Calculated properties

Nb4MnCrB4 (P4/m) by r²SCAN+rVV10 => cell volume per atom 11 Å^3/atom
ZrTi5AlAs2 (Amm2) by HSE06 hybrid DFT => cell volume per atom 17 Å^3/atom
CuPbF6 (R-3) by SevenNet-0 (machine-learned potential) (remark: doubtful: it relaxed to a cell whose proportions differ from the given one's by over 8%) => cell volume per atom 16 Å^3/atom
rhombohedral B<sub>2</sub>AsBi (R3m), +1% [11-20] uniaxial strain by GGA-PBEsol => cell volume per atom 17 Å^3/atom
trigonal RbIrBiO<sub>6</sub> (P312) by GGA-PBEsol (remark: doubtful) => cell volume per atom 18 Å^3/atom
FeNb2S6 (Cc) by r²SCAN+D3(BJ) => cell volume per atom 18 Å^3/atom
rhombohedral CdIn<sub>4</sub>P<sub>4</sub>S (R3m), (0001) plane strained biaxially by -1% by HSE06 hybrid DFT => cell volume per atom 25 Å^3/atom
tetragonal RbTl<sub>2</sub>TaSe<sub>4</sub> (I-42m) by r2SCAN meta-GGA => cell volume per atom 33 Å^3/atom
Sc5AsSe4 (Immm) by r2SCAN meta-GGA => cell volume per atom 20 Å^3/atom
tetragonal Nb<sub>3</sub>Ni<sub>4</sub> (I4/mmm), (110) plane strained biaxially by -0.75% by CHGNet 0.3.0 (machine-learned potential) => cell volume per atom 14 Å^3/atom
L12 FePt<sub>3</sub> (Pm-3m), (001) plane strained biaxially by -1.6% by MEAM (force field) (remark: not the ground state) => cell volume per atom 14 Å^3/atom [experiment: unstrained FePt3 (Pm-3m): volume 14.42 Å³/atom (diffraction)]
orthorhombic Ta<sub>3</sub>Nb<sub>2</sub>Pt (Cmmm) by SevenNet-l3i5 (machine-learned potential) => cell volume per atom 18 Å^3/atom
K2Li2HfS4 (C2/m) by r2SCAN meta-GGA => cell volume per atom 21 Å^3/atom
triclinic C<sub>2</sub>H<sub>14</sub>F<sub>4</sub>O<sub>5</sub>SZr (P-1) by SevenNet-0+D3(BJ) (machine-learned potential) => cell volume per atom 10 Å^3/atom [experiment: volume 9.93 Å³/atom (293 K, diffraction)]
hexagonal CrV<sub>2</sub>WN<sub>4</sub> (P-6m2), P-6m2 chemical order, 9% hetero-pairs by GGA-PBEsol => cell volume per atom 9 Å^3/atom
rhombohedral Co<sub>5</sub>Pd<sub>3</sub> (R3m), under 2.5 GPa pressure by r2SCAN meta-GGA => cell volume per atom 12 Å^3/atom
V7Ag (I4/mmm) by MACE-MPA-0 (machine-learned potential) => cell volume per atom 14 Å^3/atom
tetragonal Sc<sub>2</sub>FeAlC (P4/mmm), under 9 GPa pressure by r2SCAN meta-GGA => cell volume per atom 14 Å^3/atom
triclinic C<sub>9</sub>H<sub>11</sub>NO<sub>3</sub> (P1), under 1 GPa pressure by optPBE-vdW => cell volume per atom 9 Å^3/atom [experiment: C9H11NO3 (P1) at ambient pressure: volume 9.32 Å³/atom (173 K, diffraction)]
monoclinic Ba<sub>3</sub>SrZn<sub>2</sub>O<sub>6</sub> (C2) by GGA-PBEsol => cell volume per atom 17 Å^3/atom
tetragonal PtAu<sub>8</sub> (I4/mmm) by PET-OMAD-S (machine-learned potential) => cell volume per atom 17 Å^3/atom
orthorhombic CsRbNa<sub>2</sub>SeS (Pmm2) by PET-MAD-S 1.6 (machine-learned potential) => cell volume per atom 31 Å^3/atom
orthorhombic RbKC<sub>2</sub>O<sub>2</sub> (Cmcm), +3% [010] uniaxial strain by HSE06 hybrid DFT => cell volume per atom 18 Å^3/atom
hexagonal Ti<sub>2</sub>S (P6<sub>3</sub>/mmc) by r2SCAN meta-GGA => cell volume per atom 16 Å^3/atom [experiment: Ti2S (Pnnm): volume 14.72 Å³/atom (diffraction)]
orthorhombic CdMg<sub>2</sub>ZnTe<sub>4</sub> (Pmm2) by GGA-PBEsol => cell volume per atom 32 Å^3/atom
rhombohedral antimony triselenide by vdW-DF-cx => cell volume per atom 27 Å^3/atom [experiment: Sb2Se3 (Pnma): volume 26.92 Å³/atom (diffraction)]
InGa7Te2Se6 (P3m1) by BEEF-vdW => cell volume per atom 30 Å^3/atom
tetragonal Co<sub>2</sub>PtNi (P4/mmm), (001) plane strained biaxially by -1.6% by EAM (force field) => cell volume per atom 12 Å^3/atom
MgCd2Hg2Te5 (I-4m2), -2% uniaxial strain along [001] by GGA-PBEsol => cell volume per atom 34 Å^3/atom
RbKCl2F12 (R-3) by r2SCAN meta-GGA => cell volume per atom 14 Å^3/atom
trigonal VMo<sub>2</sub>TaTe<sub>8</sub> (P3m1) by r²SCAN+rVV10 => cell volume per atom 26 Å^3/atom
cubic ScCuZnAl (F-43m) by mBEEF => cell volume per atom 15 Å^3/atom